AlBN2 (Pm, no. 6)
functional: GW (G0W0 from PBE)
computed electronic band gap: 2.99 eV

layered lithium niobite, +0.75% biaxial strain parallel to (0001)
functional: HSE06@PBE
computed electronic band gap: 2.38 eV

Cs2AgSbCl6 double perovskite (Fm-3m), +3.6% biaxial strain in the (111) plane, other dimensions held
functional: r2SCAN
average distance from each atom to its closest neighbor: 2.922 Å
minimum first-shell distance around Ag: 2.794 Å
maximum first-shell Ag–neighbour separation r_max: 2.794 Å

AlH3 (alane) (R-3c, no. 167), +0.75% biaxial strain parallel to (0001)
functional: PBEsol
isotropic aggregate V_S: 5.470 km/s
Θ_D (elastic): 881.4 K

RuCuAg (P3m1, no. 156)
functional: WC
computed electronic band gap: 0.00 eV

K2S (potassium sulphide) (Fm-3m, no. 225), +3% [111] uniaxial strain
functional: PBEsol
a: 7.375 Å
density: 1.827 g/cm3
average distance from each atom to its closest neighbor: 3.174 Å
minimum first-shell distance around K: 3.174 Å
maximum first-shell K–neighbour separation r_max: 3.253 Å
mean transverse strain ε_trans: -0.882 %
lab value: unstrained K2S (C1 (antifluorite), Fm-3m): density 1.805 g/cm³; unstrained K2S (anti-fluorite, Fm-3m): a = 7.406 Å (298 K)

zinc-blende InP (F-43m), +0.75% biaxial strain in the (111) plane
functional: HSE06@PBE
computed lowest direct bandgap: 1.228 eV
lab value: unstrained InP (sphalerite, F-43m): band gap 1.35 eV (at Γ)

zinc-blende boron arsenide
functional: PBEsol
remark: without LO-TO splitting
highest-frequency Γ mode without LO–TO splitting: 693 cm-1
lab value: highest zone-centre phonon 698 cm⁻¹ (zinc blende, single crystal, 294 K, Raman spectroscopy)

L10 AuCu (P4/mmm), +1% biaxial strain in the (001) plane
functional: PBEsol
DOS within ~0.2 eV of E_F: 0.311 states/eV per atom
average electron speed at the Fermi level: 11.05 10⁵ m/s
polarization-averaged intraband plasma energy: 8.552 eV
Drude plasma frequency for light polarized in the basal plane: 8.629 eV
ħω_p,c: 8.395 eV
(ρλ)_avg over directions: 7.829 10⁻¹⁶ Ω m²

HfNbSi2 (R-3m)
functional: PBEsol
DOS within ~0.2 eV of E_F: 0.552 states/eV per atom
average electron speed at the Fermi level: 4.027 10⁵ m/s
VRH shear modulus G: 57.55 GPa
E_VRH: 152.1 GPa
single-crystal elastic constant C11: 219.4 GPa
single-crystal elastic constant C12: 81.81 GPa

zinc-blende cadmium sulphide, -3.6% equibiaxial strain in (001), other strain components zero
functional: PBEsol
average distance from each atom to its closest neighbor: 2.466 Å
minimum first-shell distance around S: 2.466 Å
maximum first-shell S–neighbour separation r_max: 2.466 Å

Al3PAs2 (P3m1)
functional: PBEsol
ΔH_f: -0.47 eV atom⁻¹

TaTiMo (P3m1)
functional: PBEsol
basal-plane ρλ: 9.534 10⁻¹⁶ Ω m²
ρλ along the c-axis: 5.925 10⁻¹⁶ Ω m²
Poisson's ratio from the Hill-averaged bulk and shear moduli: 0.354
longitudinal sound velocity v_l (polycrystalline): 5.008 km/s
isotropic aggregate V_S: 2.378 km/s
Θ_D (elastic): 314.1 K

antifluorite magnesium germanide
functional: PBEsol
K_0: 53 GPa
lab value: bulk modulus 54.6 GPa (Voigt average from measured stiffnesses)

HfNbC2 (P4/mmm)
functional: PBEsol
K_0: 285 GPa

6H-silicon carbide (P63mc, no. 186)
functional: PBE
E − E_ZB: -0.59 meV atom⁻¹